Compound; Space group; System; Method; Remark; Calculated band gap [eV]; measured
hexagonal HgTe; P63/mmc; at a pressure of 4 GPa; HSE12; -; 0.0; HgTe (F-43m) at ambient pressure: band gap 0 eV (a semimetal, at an unstated temperature)
rhombohedral Pt; R-3m; +2% biaxial (0001) strain at constant perpendicular cell length; MS2; -; 0.0; unstrained Pt (Fm-3m): band gap 0 eV (a metal, no gap)
monoclinic ordered AlSe0.5S0.5; Cm; -; DD-r²SCANH; -; 2.7; -
tetragonal ordered In0.6Ga0.4As; P4/mmm; at the lattice parameters of In3Ga2Sb5; HSE06; -; 0.0; -
Y2AuCu; Fm-3m; -; HSE06; -; 0.0; -
trigonal Pt2ZrSSe5; P3m1; -; rev-vdW-DF2; -; 0.0; -
Hf2SnTe6; C2/m; on the lattice of Hf2VTe6; AM05; -; 0.0; -
trigonal MnSrSO6; P312; -; DD-RSH-CAM; -; 4.8; -
SnSeTe; -; two-dimensional (2D) nanosheet, both in-plane lattice constants changed by +2%; SCAN; doubtful: the gap is so narrow that the bands may be crossed or inverted; 0.1; -
NbW3S5Te3; P3m1; +1.5% biaxial strain in the (0001) plane; rev-vdW-DF2; -; 0.0; -
Sc2O3; P63/mmc; on the lattice of Ga2O3; PBEsol+SOC; -; 3.2; unstrained Sc2O3 (Ia-3): band gap 5.7 eV
tetragonal ZnCo2Gd3; P4/mmm; at the lattice parameters of Lu3Co2Zn; PBEsol; -; 0.0; -
orthorhombic Bi4Sc5Te; Immm; -; r2SCAN; -; 0.0; -
Sc4Sb2SiP; P-3m1; -; HISS; -; 0.0; -
triclinic InZnAuSe3; P1; -; r²SCAN0; -; 0.9; -
Sn3Zn3Se4Te2; P3m1; -; HLE17; doubtful: so small a gap may close between the k-points; 0.1; -